{"formula": "hexagonal ordered MoSe₁.₅Te₀.₅", "sg": "P6̄m2", "xc": "PBEsol+DMFT", "largest paramagnetic-state d-shell local moment at long times [Bohr magnetons]": 0.036, "maximum short-time (τ = 0) d-shell moment [Bohr magnetons]": 1.781}
{"formula": "monoclinic Al₂Ga₂P₃Sb", "sg": "C2", "case": "P = 6 GPa", "xc": "r²SCAN", "remark": "without LO-TO splitting", "top zone-centre optical mode [cm^-1]": 477}
{"formula": "wurtzite cadmium(II) sulfide", "xc": "GGA-PBEsol", "atomic volume [Å³ per atom]": 24.7, "measured": "volume 25.12 Å³/atom (diffraction)"}
{"formula": "tetragonal Ga₂GeSe", "sg": "I4̄2d", "xc": "GGA-PBEsol", "elastic stiffness coefficient c13 [GPa]": 41.48, "elastic stiffness coefficient c33 [GPa]": 88.87, "elastic stiffness coefficient c44 [GPa]": 40.67, "isotropic Poisson ratio (VRH)": 0.264, "speed of sound (longitudinal, polycrystalline) [km s⁻¹]": 4.422, "transverse wave speed cT in a polycrystalline solid [km s⁻¹]": 2.506}
{"formula": "hexagonal AuBr₂K", "sg": "P6₃/mmc", "xc": "HSE", "computed lowest direct bandgap [eV]": 4.427}
{"formula": "tetragonal At₂Cl₂Cs₂Pb", "sg": "I4/mmm", "case": "ε_[110] = -2%, uniaxial", "xc": "HSE", "computed E_gap [eV]": 3.04}
{"formula": "trigonal Au₃O₄P", "sg": "P3̄m1", "xc": "r2SCAN+D3(BJ)", "density [g/cm³]": 10.14, "average nearest-neighbour interatomic distance [angstrom]": 1.778, "a-axis length [angstrom]": 7.083, "average nearest-neighbor distance at the 2-coordinate Au site [angstrom]": 2.389}
{"formula": "monoclinic SSe₃Te₄W₄", "sg": "Pm", "xc": "optB88-vdW", "atomic volume [Å³ per atom]": 23.9}
{"formula": "tetragonal Si₃Y₄Zn", "sg": "P4/mmm", "xc": "PET-OMat-S (machine-learned potential)", "bulk modulus B0 [GPa]": 69}
{"formula": "tetragonal CuGe₂PdSr", "sg": "I4̄m2", "case": "P = 4 GPa", "xc": "r²SCAN", "ΔV/V0 [%]": -4.224}
{"formula": "TiAl3-type InPd₃", "sg": "I4/mmm", "xc": "RPA@r2SCAN", "ΔHf [eV atom⁻¹]": -0.52}
{"formula": "MoV4", "sg": "I4/m", "xc": "MACE-MPA-0 (machine-learned potential)", "elastic stiffness coefficient c44 [GPa]": 22.75, "isotropic Poisson ratio (VRH)": 0.404, "speed of sound (longitudinal, polycrystalline) [km s⁻¹]": 5.988, "transverse wave speed cT in a polycrystalline solid [km s⁻¹]": 2.401, "θD from elastic constants [K]": 337.0}